First-principles data

| compound | space group | system | experiment | theory | remark | VBM depth below vacuum [eV] |
|---|---|---|---|---|---|---|
| In2AlPSb2 | I-4m2 | (100) surface, 8.8 Å film | - | vdW-DF3-opt2 | - | 4.9 |
| TlRbI2 | R3m | (11-20)-oriented surface, 9.8 Å thick | - | HSE06 | - | 5.7 |
| FeNaGe2O6 | C2/c | (001)-oriented surface, 10.5 Å thick | - | r²SCAN+rVV10 | not the ground state | 6.6 |
| lanthanum lutetium oxide | P3m1 | (11-20)-oriented surface, 7.5 Å thick | - | LDA | - | 4.5 |
| Pb2Tl2Se3 | C2/m | (110)-oriented surface, 4.1 Å thick | - | r²SCAN+SOC | - | 4.9 |
| Pb2CaTe3 | Immm | (010)-oriented surface, 12.8 Å thick | - | HSE06 | - | 4.8 |
| scheelite-type RbO4I | - | (001)-oriented surface, 12.9 Å thick | - | BLYP | - | 7.6 |
| Ga3B2P3Sb2 | R3m | (11-20)-oriented surface, 3.8 Å thick | - | LDA | - | 5.3 |
| BiLaO3 | Pnma | (100)-oriented surface, 6.5 Å thick | - | PBEsol | - | 5.4 |
| Ga3In2N3As2 | Cm | (010)-oriented surface, 5.4 Å thick | - | PBEsol | - | 5.2 |
| monoclinic sodium antimony disulfide | C2/c | (001)-oriented surface, 5.7 Å thick | - | PBEsol+D3 | - | 5.0 |
| SnCs2Br4I2 | I4/mmm | (100)-oriented surface, 11.9 Å thick | - | PBEsol | - | 6.3 |
| CsCl2 | I4/mmm | (110)-oriented surface, 10.0 Å thick | - | LDA | - | 6.2 |
| rock salt tin selenide | Fm-3m | (001)-oriented surface, 14.9 Å thick | SnSe (orthorhombic (GeS-type, Pnma)): ionisation energy = 4.92 eV ((100) face, XPS secondary cut-off) | PBEsol | - | 4.0 |
| NiCuO2 | C2/m | (100)-oriented surface, 12.1 Å thick | - | HSE12s | doubtful: this k-mesh is coarse for a metal | 6.1 |
| GeO | Pmn21 | sheet, 2 layers | - | rVV10 | - | 5.3 |
| VLa2MgO6 | R-3 | (11-20)-oriented surface, 8.3 Å thick | - | HISS | doubtful: this k-mesh is coarse for a metal | 6.5 |
| ZnNaCsS2 | - | film with its surfaces parallel to the (001) planes, around 8 Å in thickness, indices relative to the ordered structure's axes | - | HSE06 | - | 5.0 |
| fluorite neptunium dioxide | - | (110)-oriented surface, 9.4 Å thick | - | HISS | - | 4.7 |
| NaGeBiTe3 | P3m1 | (11-20)-oriented surface, 10.8 Å thick | - | HSE06 | - | 5.0 |
| americium(II) iodide | P2_1/c | (001)-oriented surface, 11.4 Å thick | - | HSE06 | - | 4.6 |
| FeNaO6I | P312 | (11-20)-oriented surface, 10.0 Å thick | - | PBEsol | - | 6.6 |
| BiSb3Se4Te2 | Cm | freestanding sheet, N = 3 layers | - | HSE03 | doubtful | 5.6 |
| boron arsenide | - | film with its surfaces parallel to the (110) planes, ~12 Å thick, outermost As replaced by N | - | HSE06 | - | 5.1 |